DFT results

Pb2Al in No. 139 by r2SCAN+rVV10 → density of states within about 0.2 eV of the Fermi energy 0.560 states/eV per atom
InGaNSb in No. 156, ε_biax = +3% in the (0001) plane, all other strains zero by PBEsol → density of states within about 0.2 eV of the Fermi energy 0.205 states/eV per atom, strain energy E_s 17.91 meV per atom, average in-plane stress (tensile positive) 4.257 GPa
Se in Pbam by PBE+D3(BJ) → density of states within about 0.2 eV of the Fermi energy 0.490 states/eV per atom, total energy with respect to the P3121 structure 101.9 meV per atom
NbMoS3Se in No. 156, (0001) biaxial strain, ε = +3.6% by PBE+D3(BJ) → density of states within about 0.2 eV of the Fermi energy 0.485 states/eV per atom, strain energy E_s 33.28 meV per atom, average in-plane stress (tensile positive) 7.758 GPa
TmLi2In in Fm-3m, on the lattice of TmAu2In by PW91 → density of states within about 0.2 eV of the Fermi energy 2.324 states/eV per atom, ⟨v_F⟩ 0.980 10⁵ m/s, spin polarisation near the Fermi level -83.09 %, largest on-site spin moment 1.362 μB
cubic perovskite PbVO3 by r2SCAN+rVV10 → density of states within about 0.2 eV of the Fermi energy 0.290 states/eV per atom, spin polarisation near the Fermi level 99.48 %
CuSO4 in No. 216 by PBE → density of states within about 0.2 eV of the Fermi energy 0.974 states/eV per atom, spin polarisation near the Fermi level -99.38 %, largest on-site spin moment 0.599 μB [expt.: CuSO4 (Pnma): ordered moment 1 μB (powder, for Cu, neutron diffraction)]
monoclinic BaBiO3 in No. 12, +2.25% shear deformation between [100] and [010] by PBE+D4 → density of states within about 0.2 eV of the Fermi energy 0.043 states/eV per atom, strain energy E_s 0.932 meV per atom, shearing stress (τ) 0.707 GPa
WNb2 in No. 164 by r2SCAN → density of states within about 0.2 eV of the Fermi energy 0.916 states/eV per atom
ordered PtGe0.5Si0.5 in No. 26 by PBEsol → density of states within about 0.2 eV of the Fermi energy 0.232 states/eV per atom
LaRuSi in No. 129, ε_biax = -4.5% in the (001) plane, all other strains zero by PBEsol → density of states within about 0.2 eV of the Fermi energy 0.836 states/eV per atom, strain energy E_s 73.22 meV per atom, average in-plane stress (tensile positive) -12.46 GPa
SrPdZnGe2 in I-4m2, +3% uniaxial strain along [100] by PBE+SOC → density of states within about 0.2 eV of the Fermi energy 0.349 states/eV per atom
B2 CaCd in Pm-3m by PBEsol → density of states within about 0.2 eV of the Fermi energy 0.674 states/eV per atom, ⟨v_F⟩ 6.916 10⁵ m/s
MoReS4 in No. 8, uniaxial [010] strain of -2.4% by PBE+D3(BJ) → density of states within about 0.2 eV of the Fermi energy 0.411 states/eV per atom, strain energy E_s 5.517 meV per atom, σ_uniaxial (tensile > 0) -4.513 GPa
PtNiCu4Ga4 in No. 99 by PBE (remark: doubtful: the k-mesh, or the interpolation on it, may be too coarse) → density of states within about 0.2 eV of the Fermi energy 0.434 states/eV per atom
MgNiAsCl in No. 187 by PBEsol → density of states within about 0.2 eV of the Fermi energy 1.016 states/eV per atom, ⟨v_F⟩ 2.292 10⁵ m/s, spin polarisation near the Fermi level -11.67 %
WTiO4 in No. 65, +2.4% shear deformation between [100] and [001] by vdW-DF-C09 → density of states within about 0.2 eV of the Fermi energy 0.587 states/eV per atom, strain energy E_s 2.372 meV per atom, shearing stress (τ) 2.911 GPa
NiAgGa2 in Amm2 by PBE → density of states within about 0.2 eV of the Fermi energy 0.423 states/eV per atom, ⟨v_F⟩ 6.927 10⁵ m/s
β-PdH by r2SCAN → density of states within about 0.2 eV of the Fermi energy 0.228 states/eV per atom, ⟨v_F⟩ 7.930 10⁵ m/s
Al4Se3 in R-3m by PW91 → density of states within about 0.2 eV of the Fermi energy 0.359 states/eV per atom
ordered Ga0.5Al0.5 in No. 166, (10-10) biaxial strain, ε = +3% by r2SCAN+rVV10 → density of states within about 0.2 eV of the Fermi energy 0.387 states/eV per atom
SnPtSe4 in C2/m, -1.2% biaxial strain in the (100) plane by PBE+D3(BJ) (remark: doubtful) → density of states within about 0.2 eV of the Fermi energy 0.086 states/eV per atom
Fe5Co3Pd2 in P4/mmm by LDA (remark: doubtful) → density of states within about 0.2 eV of the Fermi energy 0.870 states/eV per atom
AuBiSe2 in No. 156 by PBE → density of states within about 0.2 eV of the Fermi energy 0.256 states/eV per atom, ⟨v_F⟩ 4.373 10⁵ m/s
Hf3VSe8, sheet by PBE (remark: doubtful) → density of states within about 0.2 eV of the Fermi energy 0.527 states/eV per atom
Ta2N3 in No. 164 by PBEsol → density of states within about 0.2 eV of the Fermi energy 0.370 states/eV per atom
NbAsBr in No. 156 by r2SCAN+rVV10 → density of states within about 0.2 eV of the Fermi energy 0.656 states/eV per atom, ⟨v_F⟩ 3.890 10⁵ m/s
LaTi2SbO6 in No. 8 by vdW-DF-C09 → density of states within about 0.2 eV of the Fermi energy 0.168 states/eV per atom
NdGa in Cmcm by PBE → density of states within about 0.2 eV of the Fermi energy 2.478 states/eV per atom, ⟨v_F⟩ 1.163 10⁵ m/s, spin polarisation near the Fermi level 52.81 %, largest on-site spin moment 3.159 μB
PtPdNi2Ge4 in No. 6, (001) biaxial strain, ε = +2.25% by BLYP → density of states within about 0.2 eV of the Fermi energy 0.289 states/eV per atom
NbW2Mo in Pmmm, -1.5% biaxial strain in the (001) plane, other dimensions held by PBE → density of states within about 0.2 eV of the Fermi energy 0.427 states/eV per atom, ⟨v_F⟩ 7.646 10⁵ m/s, average in-plane stress (tensile positive) -9.688 GPa
Ba2SnTiSe6 in Pmm2 by PBE → density of states within about 0.2 eV of the Fermi energy 0.299 states/eV per atom